DFT results

crystal; symmetry; method; shear modulus [GPa]; Young's modulus [GPa]; observed
VFeSb; F-43m; r²SCAN; 44; 108; -
YZr4N4; C2/m; r²SCAN; 119; 298; -
C38-type MnAlGe; -; r²SCAN; 72; 177; -
CoGaGe2; Cmcm; r²SCAN; 56; 144; -
ordered Sr0.5Ca0.5Al2; Imm2; r²SCAN; 36; 87; -
ordered Ga0.75Al0.25P; I-42m; r2SCAN+rVV10; 56; 139; -
khatyrkite (CuAl2); -; r²SCAN; 43; 114; shear modulus 41.4 GPa (4.2 K, ultrasonic pulse-echo), Young's modulus 105 GPa (body-centred tetragonal)
Cu3FeS4; I-42m; r²SCAN; 22; 61; -
Ti3Si; Pm-3m; r²SCAN; 61; 159; -
hexagonal InGaO3; P63/mmc; r²SCAN; 83; 219; -
D019 ZrNi3; P63/mmc; r²SCAN; 78; 205; -
BaTe2O6; Cmcm; r²SCAN; 38; 100; -